Calculated properties

We ran mBJ on C<sub>10</sub>O<sub>10</sub>Re<sub>2</sub> (C2/c) and found that its calculated direct band gap is 3.534 eV. When AuAlS2 (I-42d) is calculated with revM06, the calculated direct band gap is 3.693 eV. We ran r²SCAN on Mg<sub>2</sub>N<sub>4</sub>SiSn (I-4) (-4.5% biaxial strain in (001), no Poisson relaxation) and found that its calculated direct band gap is 3.431 eV. In experiments on CdGeAs2 (I-42d) at ambient pressure, the band gap is 0.57 eV. When chalcopyrite cadmium germanium arsenide (external pressure of 1 GPa) is calculated with GW (G₀W₀@HSE06), the calculated direct band gap is 0.730 eV. When Mg2SnSiAs4 (I-4) (-1% biaxial strain in the (100) plane) is calculated with GGA-PBEsol, the calculated direct band gap is 1.058 eV. When unstrained GeSe (orthorhombic layered, Pnma) is measured, the smallest direct gap is 1.21 eV (300 K, photoreflectance). We ran HSE on alpha-GeSe (Pnma) (+1.5% uniaxial strain along [010]) and found that its calculated direct band gap is 1.502 eV. When AlB<sub>3</sub>N<sub>4</sub> (Amm2) is calculated with GGA-PBEsol, the calculated direct band gap is 3.261 eV. We ran HSE06+D3(BJ) on C<sub>2</sub>H<sub>6</sub>Cd (P2<sub>1</sub>/c) and found that its calculated direct band gap is 4.889 eV and its hole effective mass (harmonic mean over directions) is 1.319 m₀. We ran HSE12s on MoO<sub>8</sub>WZr (Cm) (external pressure of 12 GPa) and found that its calculated direct band gap is 4.732 eV. We ran GGA-PBEsol on ordered Sc<sub>0.6</sub>Ga<sub>0.4</sub>N (I-4m2) and found that its calculated direct band gap is 2.040 eV. We ran HSE on MgPb<sub>3</sub>S<sub>6</sub>Sn<sub>2</sub> (P3m1) (biaxial ε<sub>∥</sub> = -1%, (0001) plane) (remark: doubtful: the gap is so narrow that the bands may be crossed or inverted) and found that its calculated direct band gap is 0.512 eV. When AlSiSb (P3m1) (-3% biaxial strain in the (11-20) plane) is calculated with M06-2X, the calculated direct band gap is 2.283 eV. When Cu2PbGeS2Se2 (C2) (on the lattice of Cu2CdGeS2Se2) is calculated with TASK, the calculated direct band gap is 1.840 eV. When scheelite hafnium germanate is calculated with evGW0@r2SCAN, the calculated direct band gap is 6.927 eV. We ran M05-2X on Mg<sub>2</sub>Pb<sub>2</sub>SSe<sub>3</sub> (P3m1) and found that its calculated direct band gap is 4.335 eV. When LiZnInSe3 (Cm) is calculated with HSE, the calculated direct band gap is 2.333 eV.